PBEsol gives Al₂Au₃GaOs₂ in P4/mmm an electron-phonon resistivity at 300 K of 11.4 micro-ohm cm.

r2SCAN+rVV10 predicts that C15 Bi₂Rb has a crystallographic density D_x of 7.67 g/cc, a decomposition energy (negative if stable) of -54 meV per atom, an E_coh per atom of 2.35 eV per atom and an electronic DOS g(E_F) of 0.40 per eV per atom.

r²SCAN gives RaPdH2 in P3121 a volume per atom of 17.6 Å3/atom.

r²SCAN gives H₆IrRbSr in F-43m a crystallographic density D_x of 4.96 g/cc, a decomposition energy (negative if stable) of -5 meV per atom and an E_coh per atom of 3.23 eV per atom.

rev-vdW-DF2 predicts that AsCaNa in P4/nmm has a crystallographic density D_x of 3.14 g/cc.

HSE06 gives mercuric oxide (HgO) in C2/c a calculated direct gap E_g^dir of 2.50 eV.

a fit to the RPA's screening (on r2SCAN's bands) gives cubic copper(I) telluride a screening parameter μ of 1.29 Å⁻¹.

HSE06 gives O₄TeZn in P2/c a volume per atom of 11.2 Å3/atom.

r²SCAN predicts that LiP₄ in C2/m (temperature: 300) has a maximum-to-minimum directional phonon thermal conductivity ratio at room temperature from the r²SCAN functional of 9.6, a relative coherence contribution to the lattice thermal conductivity at room temperature (BTE, r2SCAN) of 2 % and a four-phonon scattering rate of heat-carrying phonons normalized to their total rate at room temperature (Boltzmann equation, r2SCAN functional) of 15 %.

r2SCAN+rVV10 gives magnesium niobate (MgNb₂O₆) in R3 a formation energy of -2.95 eV per atom. When MgNb2O6 (Pbcn) is measured, the formation enthalpy is -2576 kJ/mol, or -2.966 eV/atom (powder, DSC heat of reaction of MgO with Nb2O5).

PBEsol predicts that B₄Ir₂Rh₃Sr₂ in Fmmm has a calculated band gap E_g of 0.00 eV.

r²SCAN predicts that C₃Li₄N₄Zn₂ in I-4m2 (element: C) has a mean screening shift of the C 1s core level of 0.46 eV.

r²SCAN predicts that KNO in P2₁/m has a volume per atom of 16.6 Å3/atom.

r²SCAN gives TbCrSe3 in Pnma an effective mass of electrons of 1.04 m_e.

HSE06 gives CsCuCdTe2 in I-4m2 a calculated band gap E_g of 2.15 eV.

Boltzmann equation in PET-MAD, on a structure that the potential relaxed and DFT didn't predicts that behierite (tantalum borate) (temperature: 300, grain: 20) has a direction-averaged lattice thermal conductivity at room temperature from the phonon BTE with a machine-learning interatomic potential of 40.45 W/m·K, a largest principal value of the lattice thermal conductivity tensor at room temperature (machine learning interatomic potential, phonon BTE) of 46.29 W/m·K, a lattice thermal conductivity along the least conductive direction at room temperature (BTE, machine-learned potential) of 37.52 W/m·K, a ratio of largest to smallest principal lattice thermal conductivity at room temperature from the phonon Boltzmann equation with a machine-learnt potential of 1.23, a κ_L,avg (300 K, isotopically pure, BTE, MLIP) of 40.60 W/m·K and an average phonon linewidth as a percentage of frequency at room temperature from a BTE calculation with a machine learning potential (MLP) of 0.7 %.

phonons alone in PBEsol, at 300 K gives AuIrTh in I4/mmm an electronic mean free path ℓ at room temperature of 20.9 nm.

Boltzmann equation in r2SCAN gives half-Heusler AsCoTi (temperature: 300) a r²SCAN-calculated mean κ_ph at room temperature of 36.1 W/m·K.

r2SCAN+D4 gives CCl₃Y₂ in C2/m a net magnetization of 0.00 μB/atom.

r²SCAN gives sodium orthotantalate (Na₃TaO₄) in I-43m a crystallographic density D_x of 5.41 g/cc, a decomposition energy (negative if stable) of 6 meV per atom and an E_coh per atom of 5.33 eV per atom.

r2SCAN+D4 gives Br₄Cl₃GaSe in R3m a volume per atom of 34.8 Å3/atom.

r²SCAN predicts that LiP₂Pa in Pbcn has a net magnetization of 0.00 μB/atom.

r²SCAN gives SrPdIn2 in Cmcm a crystallographic density D_x of 7.12 g/cc, a decomposition energy (negative if stable) of -36 meV per atom, an E_coh per atom of 3.37 eV per atom and an electronic DOS g(E_F) of 0.40 per eV per atom.

r²SCAN predicts that Hg₂O₇Ta₂ in Imma has a high-frequency relative permittivity of 6.13, a lowest optical phonon frequency at Γ of -118 cm^-1 and a highest Γ-point phonon frequency including LO–TO splitting of 942 cm^-1.

r2SCAN+rVV10 predicts that RhZr₂ in I4/mmm has a net magnetization of 0.00 μB/atom.

r²SCAN predicts that SrPd2Ag3 in P6/mmm has a volume per atom of 20.2 Å3/atom.

linear response in PBEsol predicts that AsBaH in Cmcm has an electron-phonon interaction constant λ of 0.73.

r²SCAN predicts that P₃Y₄ in Pm-3m has a ρ(300 K) for 8 nm × 8 nm wire from r2SCAN of 102.0 micro-ohm cm and a phonon-limited resistivity–density product at room temperature of 276.2 μΩ cm g/cm³.

r²SCAN predicts that Ag₄BrCuI₄ in I-4 has a high-frequency relative permittivity of 4.86.

linear response in PBEsol predicts that Zr3Ge in Pm-3n has an electron-phonon interaction constant λ of 1.09.

linear response in r2SCAN gives La₄PtZn in Pmn2₁ an electron-phonon interaction constant λ of 1.08.

HSE06 gives FO₃TiY in C2/m a calculated direct gap E_g^dir of 5.34 eV.